Calculations on Y2MnS4 (Fd-3m) with r²SCAN yield a volume of 24.4 Å³/atom. With r²SCAN, we obtain for cobalt metavanadate (P2$_{1}$/c) a volume of 9.9 Å³/atom. In experiments on CoV2O6 (C2), the volume is 11.12 Å³/atom (diffraction). With HSE, we obtain for mercury tungstate (C2/c) a volume of 14.0 Å³/atom. In the lab, it shows a volume of 13.47 Å³/atom (295 K, diffraction). With r2SCAN+rVV10, we obtain for AlRuCl$_{7}$ (P$\bar{1}$) a volume of 23.9 Å³/atom. With r2SCAN+D4, we obtain for MoO2(HPO4)·H2O (P21/m) a volume of 11.6 Å³/atom. As measured, MoO2(HPO4)·H2O (P21/m) has a volume of 11.65 Å³/atom (diffraction). With r2SCAN+U+rVV10, we obtain for FeThI$_{5}$Br (P1) a volume of 42.0 Å³/atom. With r²SCAN, we obtain for CaLuIr$_{4}$B$_{4}$ (F222) a volume of 14.5 Å³/atom. Calculations on RbAuI$_{3}$ (C2/m) with GGA-PBE yield a volume of 44.5 Å³/atom. In experiments on it, the volume is 40.85 Å³/atom (295 K, diffraction). Calculations on MnB2O4 (C222) with r2SCAN+U yield a volume of 8.2 Å³/atom. Calculations on lead(II) oxide (P2$_{1}$3) with r²SCAN yield a volume of 19.8 Å³/atom. In experiments on PbO (P4/nmm), the volume is 19.68 Å³/atom (77 K, diffraction). With r²SCAN, we obtain for MnIrSn (P4/nmm) a volume of 18.4 Å³/atom. Measurements on MnIrSn (F-43m) find a volume of 19.69 Å³/atom (diffraction). With r2SCAN+D4, we obtain for arsenic triiodide (P$\bar{1}$) a volume of 40.4 Å³/atom. Experimentally, AsI3 (R-3) has a volume of 40.19 Å³/atom (diffraction). Calculations on Rb$_{2}$NaVI$_{6}$ (C2/m) with r2SCAN+rVV10 yield a volume of 39.4 Å³/atom. With r2SCAN+U, we obtain for molybdenum tetrafluoride (Cmmm) a volume of 11.4 Å³/atom. With r²SCAN, we obtain for WMnBe (Cmcm) a volume of 11.8 Å³/atom. Calculations on Cs$_{2}$CdI$_{2}$Cl$_{4}$ (P4/mmm) with r2SCAN+rVV10 yield a volume of 41.5 Å³/atom. Calculations on Cs$_{2}$CeInCl$_{6}$ (Fm$\bar{3}$m) with r²SCAN yield a volume of 38.3 Å³/atom. With r2SCAN+rVV10, we obtain for NaMnGe2O6 (C2/c) a volume of 11.4 Å³/atom. Calculations on Rb$_{3}$Cr$_{2}$H$_{9}$ (R3m) with r2SCAN+rVV10 yield a volume of 15.5 Å³/atom. With r²SCAN, we obtain for Rb$_{3}$Au$_{3}$Bi$_{2}$ (R$\bar{3}$m) a volume of 34.5 Å³/atom. Calculations on Li$_{4}$CoO$_{2}$F$_{3}$ (R$\bar{3}$m) with r2SCAN+rVV10 yield a volume of 7.8 Å³/atom. With r2SCAN+U, we obtain for Sr$_{2}$CrMoO$_{6}$ (P2$_{1}$/c) a volume of 12.1 Å³/atom. Calculations on BaLu$_{2}$O$_{4}$ (Fd$\bar{3}$m) with r²SCAN yield a volume of 16.7 Å³/atom. With r2SCAN+rVV10, we obtain for tantalum tetraiodide (Cmc2$_{1}$) a volume of 36.1 Å³/atom. With r2SCAN+rVV10, we obtain for ordered WTe$_{1.5}$S$_{0.5}$ (P1) (no spin) a volume of 24.3 Å³/atom. Calculations on EuAsO$_{2}$I (Cmcm) with r²SCAN yield a volume of 20.6 Å³/atom. With r²SCAN, we obtain for V2BeB (Amm2) a volume of 9.7 Å³/atom. Calculations on TlBiP$_{2}$S$_{6}$ (P2$_{1}$) with r²SCAN yield a volume of 25.0 Å³/atom. In experiments on it, the volume is 23.81 Å³/atom (273 K, diffraction). With r²SCAN, we obtain for FeV$_{2}$Se$_{4}$ (Cmmm) a volume of 20.2 Å³/atom. Calculations on CsTlAl$_{2}$O$_{4}$ (F$\bar{4}$3m) with HSE yield a volume of 16.4 Å³/atom. Calculations on Ti$_{3}$MoAs$_{2}$ (P2$_{1}$/m) with r²SCAN yield a volume of 15.8 Å³/atom. With r²SCAN, we obtain for MnCo$_{4}$P (P3m1) a volume of 11.0 Å³/atom.